First-principles data

Calculations on the neutral magnesium self-interstitial in Mg$_{14}$AgSb (P$\bar{6}$m2) (32-atom cell, from the pure elements) with DFT (LDA) (remark: doubtful: it includes the strain energy of another functional's geometry) yield a defect formation energy of 1.09 eV.
Calculations on lead on the scandium site (site 2 of 2) in CdSc$_2$S$_4$ (I$\bar{4}$) (1 in 10) with DFT-PBE yield a net spin moment of the cell of 0.998 μB and a largest spin moment on one atom of 0.116 μB.
Calculations on a sheet of TiSnS$_4$ (P2/m) (1 layer) with RPBE (remark: doubtful: it includes the strain energy of another functional's geometry) yield an energy of formation of -0.77 eV per atom.
Calculations on In$_4$As$_3$N (Pm$\bar{3}$m) with DFT-PBEsol (remark: doubtful: the cell and its end members may not have kept one structure) yield an energy of mixing from InN and InAs in the Fm-3m structure of 273.3 meV/atom.
Calculations on the (110) surface of zinc-blende MgSe (F-43m) (4.2 Å film) with vdW-DF yield an electron affinity of 3.09 eV.
With HSE06@PBE, we obtain for a sheet of Ge2SSe (P21/m) (4 layers) an electron affinity of 3.37 eV.
With DFT-PBEsol, we obtain for a (001) film of AuNiSn (about 12 Å thick, with In for the outermost Sn) a work function of 4.24 eV.
Calculations on a sheet of MnNiCl$_2$I$_2$ (Cm) (1 layer) with rev-vdW-DF2 yield a net moment of 1.15 μB per atom.
Calculations on Ti$_3$NbC$_2$ (Imm2) with DFT-PBE yield a density of states within about 0.4 eV of the Fermi level of 0.624 states/eV per atom.
Calculations on the (010) facet of ordered Mg$_{0.4}$Zn$_{0.6}$Te (R3m) (8.7 Å film) with HSE06+D3(BJ)-ATM yield a theoretical band gap of 3.11 eV.
Calculations on the (0001) facet of α-Co (P6$_3$/mmc) (5.9 Å film) with DFT-PBE yield a theoretical band gap of 0.00 eV. As measured, bulk Co (P63/mmc) has a band gap of 0 eV (a metal, no gap).
Calculations on the (100) facet of KLaTi$_2$O$_6$ (I$\bar{4}$2m) (8.2 Å film) with DFT (LDA) yield an electron affinity of 4.14 eV.
With r2SCAN+rVV10, we obtain for BaAl4 (I4/mmm) a density of states within about 0.4 eV of the Fermi level of 0.255 states/eV per atom.
Calculations on the (110) surface of ZrTaC2 (P4/mmm) (9.2 Å film) with DFT-PBE yield a surface energy of 1.42 J/m².
Calculations on a neutral vacancy on the zirconium sublattice in ordered Hf$_{0.75}$Zr$_{0.25}$N (P4/mmm) (32-atom cell) with DFT-r2SCAN yield a mean outward shift of the defect site's first shell of neighbours of 0.046 Å and a largest shift of a host atom of 0.080 Å.
Calculations on the (110) facet of ScGe (Cmcm) (11.1 Å film) with DFT (LDA) yield a theoretical band gap of 0.00 eV.
Calculations on Pb2SnSe2Te (I4mm) with LAK yield a theoretical band gap of 0.48 eV.
Calculations on the (100) facet of ZrGe (Pnma) (14.2 Å film) with DFT-PBE yield a density of states within about 0.2 eV of the Fermi level of 0.523 states/eV per atom.
With DFT-r2SCAN, we obtain for the (111) facet of CrAu$_3$ (Pm$\bar{3}$m) (4.7 Å film) (remark: doubtful) a density of states within about 0.2 eV of the Fermi level of 0.387 states/eV per atom.
With DFT-PBEsol, we obtain for the (11$\bar{2}$0) facet of InGaAlP$_3$ (P3m1) (7.9 Å film) an electron affinity of 4.19 eV.
Calculations on LaYAl6 (P-6m2) with DFT-PBEsol yield a density of states within about 0.4 eV of the Fermi level of 0.347 states/eV per atom.
With DFT-r2SCAN, we obtain for a sheet of NiGa$_2$S$_4$ (P$\bar{3}$m1) (2 layers) (remark: not the ground state) an ionization potential of 4.85 eV.
Calculations on the (0001) facet of quartz (SiO$_2$) (P3$_2$21) (10.9 Å film) with DFT-PBEsol yield a theoretical smallest direct gap of 3.823 eV. When bulk SiO2 (P42/mnm) is measured, the optical gap is 8.75 eV (single crystal, 290 K, optical absorption threshold).
With DFT-PBEsol, we obtain for the (001) facet of Pt2Mo-type VNi$_2$ (Immm) (11.1 Å film) (remark: doubtful: it includes the strain energy of another functional's geometry) a surface energy of 3.12 J/m².